Computed values

ZrO2 (Pca21) was studied in HSE03, where its calculated direct band gap equals 5.408 eV. Experiment gives ZrO2 (monoclinic, P21/c) a smallest direct gap of 5.3 eV (electron energy loss spectroscopy).

Within DFT (PBEsol), Ni4Mn3Al (Im-3m) is found to have an atomic volume of 11.8 Å3/atom.

Within PET-OMat-S (machine-learned potential), tetragonal Ni2B (I4/mcm) (+2% (110) biaxial strain) is found to have an elastic strain energy of 8.876 meV per atom and an average in-plane stress (σxx + σyy)/2 (tensile > 0) of 7.879 GPa.

Within DFT (PBEsol), monoclinic ordered Mg0.25Zn0.75O (Cc) is found to have a hole eff. mass (directional harmonic avg.) of 0.666 mₑ.

cubic Rb4GeS4 (P-43m) (-1.5% (001) biaxial strain) was studied in DFT (PBEsol), where its theoretical density equals 3.260 g/cm^3, its mean nearest-neighbor separation equals 2.686 angstrom, its shortest Ge–X distance (X in the first shell) equals 2.243 angstrom, its longest Ge bond length in the first coordination shell equals 2.243 angstrom and its lattice strain perpendicular to the (001) planes equals 0.825 %.

Within DFT (PBEsol), rhombohedral Pd2Ni2Co (R3m) is found to have a calculated band gap of 0.00 eV.

hcp Cu (+1% (0001) biaxial strain) was studied in GFN1-xTB (tight binding), where its lowest optical-branch frequency at the BZ center (negative for an imaginary mode) equals 67.62 cm⁻¹.

Within DFT (PBE), tetragonal Fe2Ti2Ba2As4O (I4/mmm) (remark: doubtful) is found to have a DOS near EF (about ±0.4 eV) of 0.684 states/eV per atom.

Within PET-MAD-S 1.6 (machine-learned potential), trigonal Al2GaAs3 (P3m1) is found to have a Voigt–Reuss–Hill shear modulus of 39.91 GPa and a VRH Young's modulus of 99.94 GPa.

monoclinic ordered CuInS0.5Se1.5 (C2) (+1.5% (100) biaxial strain) was studied in PW91, where its calculated band gap equals 0.00 eV. Experimentally, CuInS0.5Se1.5 (alloy, I-42d) has a band gap of 1.1 eV (film, 295 K, optical transmission).

Within PET-OMat-S (machine-learned potential), Ga2PAs (Pmn21) (-1% biaxial strain in the (001) plane) is found to have an atomic volume of 22.0 Å3/atom.

orthorhombic ordered Hg0.25Cd0.75S0.5Se0.5 (Pmm2) was studied in PBEsol+D3(BJ), where its atomic volume equals 26.1 Å3/atom.

rock salt MgO (-1.6% (111) biaxial strain) was studied in HSE06@PBE, where its calculated band gap equals 6.46 eV. As measured, unstrained MgO (Fm-3m) has a band gap of 7.8 eV.

Within LAK, mitrofanovite Pt3Te4 (R-3m) (+1.6% biaxial strain in the (0001) plane, other dimensions held) is found to have a DOS near EF (about ±0.2 eV) of 0.312 states/eV per atom.

Within DFT (PBE), fcc Al is found to have an atomic volume of 16.4 Å3/atom. Experimentally, it has a volume of 16.60 Å³/atom (diffraction).

Within DFT-LDA, tetragonal AlMn3 (I4/mmm) is found to have a total magnetic moment per atom of 0.28 μ_B/atom.